Calculated properties

| Crystal | Space group | System | measured | Method | Result |
|---|---|---|---|---|---|
| trigonal CdZn3Se3Te | P3m1, #156 | - | - | B1WC | calculated smallest direct gap 0.671 eV |
| trigonal BaNbBiO6 | P312, #149 | - | - | r2SCAN+D3(BJ)-ATM | calculated bandgap energy 1.84 eV |
| Mg4PdAl | I422 | - | - | PET-OMAD-S (machine-learned potential) | average volume per atom 19.4 Å3/atom |
| tetragonal YZn2Ga2 | I4/mmm, #139 | under 4.5 GPa | - | r2SCAN+SOC | density of states N(E) averaged over approximately EF ± 0.2 eV 0.220 states/eV per atom |
| tetragonal HfIn2Tl | I-4m2, #119 | - | - | RPA@r2SCAN | E_f 0.03 eV atom⁻¹ |
| orthorhombic Ba2MgCdAu4Zn2 | C222, #21 | - | - | HSE | density of states N(E) averaged over approximately EF ± 0.4 eV 0.398 states/eV per atom; highest Γ-point phonon frequency of the simulation cell 228.8 1/cm |
| tetragonal SnGe3 | P-4m2, #115 | under +3.38% shear between [110] and [001] | - | r²SCAN | avg. NN distance rNN 2.517 Å; shortest center-to-vertex distance in the Sn coordination polyhedron 2.608 Å; d_max from Sn to its first coordination shell 2.633 Å |
| tetragonal Ba3In2O6 | I4/mmm, #139 | - | a = 4.187, c = 21.704 Å (diffraction) | HSE | lattice parameter a 4.193 Å; lattice parameter c 21.63 Å; crystal density 6.441 g/cc; avg. NN distance rNN 2.247 Å; shortest center-to-vertex distance in the Ba coordination polyhedron 2.557 Å; d_max from Ba to its first coordination shell 2.774 Å |
| tetragonal YTi5Al4 | P4/mmm, #123 | - | - | BEEF-vdW | density of states N(E) averaged over approximately EF ± 0.2 eV 1.080 states/eV per atom |
| PtIn6 | P4/mmm | - | - | r²SCAN | crystal density 8.562 g/cc; avg. NN distance rNN 2.919 Å; lattice parameter a 4.557 Å; lattice parameter c 8.255 Å; average nearest-neighbor distance at the 8-coordinate Pt site 2.798 Å |
| Pd2Co5NiGe4 | Fmm2 | - | - | SevenNet-0 (machine-learned potential) | E_f -0.27 eV atom⁻¹ |
| rhombohedral Rh4Bi4Se3S | R3, #146 | uniaxial strain ε = +1.6% along [11-20] | - | GGA-PBEsol | elastic strain energy 2.314 meV atom⁻¹; tension-positive uniaxial stress 2.283 GPa |